| formula | symmetry | experiment | theory | result |
|---|---|---|---|---|
| orthorhombic Na2SeO4 | Fddd | refractive index 1.534 (powder, at 589 nm, greatest principal value, grain immersion) | DFT-PBE | mean electronic relative permittivity 2.476; long-wavelength refractive index (mean over directions) 1.574 |
| CaF2 | P42/mnm | CaF2 (Fm-3m): size of the birefringence 0.0025 (evaporated film, from columnar microstructure, optic axis normal to film); CaF2 (fluorite, Fm-3m): electronic permittivity 2.05 (300 K, FT-IR reflectivity and transmittance with Lorentz fit), refractive index 1.43 (at 1000 nm) | DFT-PBE | mean electronic relative permittivity 2.076; long-wavelength refractive index (mean over directions) 1.441; birefringence (extraordinary less ordinary index) 0.035 |